Within GGA-PBEsol, Zr2PdNiCu2In2 [P-4m2] is found to have a lattice constant a of 4.483 Å and a lattice constant c of 6.419 Å.

KAgReCl6 [P312] was studied in r2SCAN meta-GGA, where its lattice constant a equals 6.777 Å, its lattice constant c equals 6.539 Å, its density equals 3.486 g/cm³, its mean distance to the nearest neighbour equals 2.497 Å and its mean distance from Cl to its nearest neighbour equals 2.369 Å.

Within r2SCAN meta-GGA, a Cd-for-Ga substitution in Ga₂Al [P4/mmm] (site fraction 1/36) is found to have a lattice constant a of 2.889 Å, a lattice constant c of 6.386 Å, a mean distance from the doped site to its 9 nearest neighbours of 2.907 Å and a change in volume per atom of 0.471 %.

Within r2SCAN meta-GGA, a Si-for-Ir substitution in A15 Nb₃Ir (site fraction 1/8) is found to have a lattice constant a of 5.140 Å, a mean distance from the doped site to its 12 nearest neighbours of 2.836 Å and a change in volume per atom of -0.457 %.

Pb₃SnSe₂Te₂ [P4mm] was studied in r2SCAN+rVV10, where its lattice constant a equals 4.439 Å and its lattice constant c equals 12.80 Å.

SbTaO₄ [Pnna] was studied in HSE06 hybrid DFT, where its lattice constant a equals 5.557 Å, its lattice constant b equals 11.88 Å and its lattice constant c equals 4.977 Å. When it is measured, a = 5.542, b = 11.78, c = 4.916 Å (diffraction, on the paper's own axes).

Within r2SCAN meta-GGA, Sc₈CdGa₂₃ [P4/mmm] is found to have a lattice constant a of 8.186 Å and a lattice constant c of 8.156 Å.

Within r2SCAN meta-GGA, a La-for-Ba substitution (site 2 of 2) in BaGaGe [P6₃/mmc] (site fraction 1/12) is found to have a lattice constant a of 4.327 Å, a lattice constant c of 20.36 Å, a mean distance from the doped site to its 12 nearest neighbours of 3.464 Å and a change in volume per atom of -1.437 %.

thortveitite (Sc₂Si₂O₇) was studied in HSE06 hybrid DFT, where its lattice constant a equals 6.494 Å, its lattice constant b equals 8.513 Å, its lattice constant c equals 4.688 Å and its β of the conventional cell equals 102.8 °. Experimentally, it has a = 6.503, b = 8.498, c = 4.682 Å (structure refinement, on the paper's own axes).

V4W5 [C2/m] was studied in r2SCAN meta-GGA, where its lattice constant a equals 9.301 Å, its lattice constant b equals 4.333 Å, its lattice constant c equals 8.028 Å, its density equals 14.14 g/cm³, its mean distance to the nearest neighbour equals 2.656 Å and its β of the conventional cell equals 125.4 °.

Within HSE06 hybrid DFT, a Ge-for-N substitution (4-fold site) in LaTaN₂O [P2₁/m] (site fraction 1/12) is found to have a lattice constant a of 5.740 Å, a lattice constant b of 3.924 Å, a lattice constant c of 8.228 Å, a mean distance from the doped site to its nearest neighbour of 2.548 Å and a change in volume per atom of -0.113 %.

Within r2SCAN meta-GGA, Ta₂Pd₉Te [P4/mmm] is found to have a lattice constant a of 3.955 Å and a lattice constant c of 12.23 Å.

K₂CoF₂Br₂ [C2/m] was studied in r2SCAN meta-GGA, where its lattice constant a equals 12.58 Å, its lattice constant b equals 3.992 Å, its lattice constant c equals 7.364 Å and its β of the conventional cell equals 121.6 °.

Within r2SCAN meta-GGA, a Zn-for-Mg substitution in CsMg₄Bi₃ [P4/mmm] (site fraction 1/16) is found to have a lattice constant a of 4.817 Å, a lattice constant c of 11.61 Å, a mean distance from the doped site to its 9 nearest neighbours of 3.237 Å and a change in volume per atom of -0.801 %.

Within r2SCAN meta-GGA, a Cd-for-Sc substitution in MgScNiCu [F4̄3m] (site fraction 1/8) is found to have a lattice constant a of 6.252 Å, a mean distance from the doped site to its 8 nearest neighbours of 2.708 Å and a change in volume per atom of -0.334 %.

A Zn-for-Al substitution in NiAl [I4₁/amd] (site fraction 1/18) was studied in r2SCAN meta-GGA, where its lattice constant a equals 3.463 Å, its lattice constant c equals 7.912 Å, its mean distance from the doped site to its 12 nearest neighbours equals 2.573 Å and its change in volume per atom equals -0.110 %.